{"formula": "Ir2Ca2Ge", "sg": "Immm", "case": "(001) slab", "xc": "DFT-PBE", "surface energy σ [J/m2]": 0.74}
{"formula": "SnPbO3", "sg": "Imma", "experiment": "SnPbO3 (Fd-3m): band gap = 2.8 eV (powder, UV-vis diffuse reflectance)", "xc": "DFT-r2SCAN", "theoretical electronic band gap [eV]": 2.22}